Calculated properties

1. Mn3Cr2S6 (#164): r2SCAN+rVV10 theoretical VBM–CBM gap 0.47 eV
2. Ti2MoN3 (#189): DFT (r2SCAN) density 6.64 g/cc, cohesive energy of the solid 6.23 eV atom⁻¹, DOS(EF) 0.55 per eV per atom
3. Eu4Sb2O (I4/mmm): DFT (r2SCAN) mean atomic volume 28.5 A^3/atom
4. CsCu2VS4 (Ama2): r2SCAN+rVV10 theoretical VBM–CBM gap 1.30 eV
5. CuSi2N3 (#36): hybrid DFT (HSE06) theoretical VBM–CBM gap 3.46 eV
6. Lu3SeSF5 (#160): DFT (r2SCAN) net spin moment 0.00 Bohr magnetons per atom
7. BaRu2O6 (#38): DFT (r2SCAN) E_f -1.59 eV atom⁻¹
8. Ca2Pd6Cd11 (#166): DFT (r2SCAN) E_f -0.39 eV atom⁻¹
9. Ca3MoN4 (#121): DFT-PBE mean atomic volume 17.1 A^3/atom
10. Li2PtI6 (#162): r2SCAN+rVV10 mean atomic volume 32.7 A^3/atom
11. CsRbI2 (P4/mmm): DFT (r2SCAN) net spin moment 0.00 Bohr magnetons per atom
12. CsRbCr2Br6 (P21): r2SCAN+rVV10 E_f -1.43 eV atom⁻¹
13. BaSO4 (barium sulfate) (#63): DFT-PBE density 3.69 g/cc, decomposition energy (negative if stable) 12 meV atom⁻¹, cohesive energy of the solid 5.13 eV atom⁻¹ [measured: BaSO4 (Pnma): cohesive energy 2929 kJ/mol (298 K, standard enthalpy of atomisation); BaSO4 (rhombic, Pnma): density 4.5 g/cm³]
14. Tl2CdSnTe4 (#121): hybrid DFT (HSE06) net spin moment 0.00 Bohr magnetons per atom
15. LuAgO2 (#194): hybrid DFT (HSE06) theoretical smallest valence-to-conduction band separation at the same k-point 3.98 eV, density 8.26 g/cc
16. Sr2MnMoO6 (#139): DFT (r2SCAN) E_f -2.66 eV atom⁻¹
17. LiLa4CoO8 (Cmmm): r2SCAN+U theoretical smallest valence-to-conduction band separation at the same k-point 2.37 eV
18. CuCdO2Br (#63): r2SCANh net spin moment 0.00 Bohr magnetons per atom
19. Hg9O8Cl2 (#2): r2SCAN+rVV10 theoretical smallest valence-to-conduction band separation at the same k-point 1.67 eV
20. TlGaSe2 (I4/mcm): hybrid DFT (HSE06) theoretical smallest valence-to-conduction band separation at the same k-point 0.93 eV
21. KSbO3 (Fd-3m): r2SCAN+rVV10 density 4.84 g/cc, decomposition energy (negative if stable) 19 meV atom⁻¹, cohesive energy of the solid 4.28 eV atom⁻¹
22. LaOF (lanthanum oxyfluoride) (#131): hybrid DFT (HSE06) mean atomic volume 15.7 A^3/atom [measured: LaOF (R-3m): volume 15.96 Å³/atom (diffraction)]
23. LaBeFeO4 (P63): r2SCAN+U density 5.02 g/cc, decomposition energy (negative if stable) 210 meV atom⁻¹
24. Na4CuAuBi2 (C2/m): r2SCAN+rVV10 net spin moment 0.00 Bohr magnetons per atom